Computed values

1. Cl [No. 87]: HSE06+D3 volume 36.1 Å³/atom [observed: Cl (Cmce): volume 29.05 Å³/atom (diffraction)]
2. BeZn2S2Se [P3m1]: WC+SOC computed band gap 1.71 eV
3. Ni5SiAs [No. 123]: HSE03 computed band gap 0.00 eV
4. rutile IrO2, [100], [001] shear strain component = +2.25%: PBEsol density of states within about 0.2 eV of the Fermi level 0.476 states/eV per atom, energy relative to the unstrained cell 1.862 meV/atom, shear stress 2.524 GPa
5. VRuCo2 [No. 123]: r2SCAN lattice constant a 3.563 Å, lattice constant c 3.631 Å, density 9.725 g/cm³, mean distance to the nearest neighbour 2.519 Å, mean distance from Co to its 12 nearest neighbours 2.535 Å
6. CuAl2 [No. 71]: PBEsol (remark: without LO-TO splitting) highest zone-center phonon 335 cm-1
7. ordered Hf0.5Ti0.5Ge2 [No. 38], ε_biax = +1.2% in the (001) plane: PBEsol density of states within about 0.2 eV of the Fermi level 0.336 states/eV per atom, energy relative to the unstrained cell 3.623 meV/atom, mean in-plane stress, positive in tension 2.851 GPa
8. Mg2CdZnSe2S2 [C2]: vdW-DF formation energy -1.15 eV/atom
9. Ti2AuB2 [No. 65]: r2SCAN formation energy -0.80 eV/atom
10. ordered Hf0.5Ti2.5MoGa2 [No. 12], ε_biax = +2.4% in the (001) plane: r2SCAN (remark: without LO-TO splitting) highest zone-center phonon 290 cm-1
11. Ga2SbS4 [No. 87]: r2SCAN lattice constant a 7.410 Å, lattice constant c 6.092 Å, density 3.867 g/cm³, mean distance to the nearest neighbour 2.363 Å, shortest distance from S to its first shell of neighbours 2.296 Å, longest distance from S to its first shell of neighbours 2.296 Å
12. Sr2SiO4 [Fddd]: PBEsol (remark: doubtful) hole mass (harmonic mean over directions) 2.153 m_e
13. ordered In0.75Al0.25As [No. 156], fixed In3AlP4 cell: SCAN+rVV10 computed band gap 0.97 eV
14. La2GdPb9 [No. 164]: PBEsol bulk modulus 55 GPa
15. Cu2SnO2 [No. 15], fixed Cu2PbO2 cell: HISS computed band gap 2.41 eV
16. RuRh [No. 187]: WC density of states within about 0.2 eV of the Fermi level 1.106 states/eV per atom, mean Fermi velocity 4.572 10⁵ m/s
17. ordered LiSn0.5Ge0.5As [No. 1]: PBEsol density of states within about 0.2 eV of the Fermi level 0.279 states/eV per atom
18. Li2PtH6 [No. 225], ε_biax = +2.4% in the (001) plane: r2SCAN computed smallest direct gap 4.839 eV
19. Ru7Al [No. 187]: HSE06 computed band gap 0.00 eV
20. In4AlBi2Sb3 [No. 1]: r2SCAN energy of mixing from In4AlSb5 and In4AlBi5 in the I-4 structure 2.114 meV/atom
21. rhombohedral KNbO3 [No. 160]: HSE06 computed band gap 3.63 eV
22. MnNiO2 [No. 65], fixed MgNiO2 cell: PBEsol mean distance from the Mn site to its 6 nearest neighbours 2.078 Å
23. CdHfN2 [No. 166]: SevenNet-l3i5 (machine-learned potential) formation energy -0.83 eV/atom
24. TiVIr2O8 [Immm]: PBEsol lowest optical phonon at the zone centre (negative if imaginary) -144.0 cm⁻¹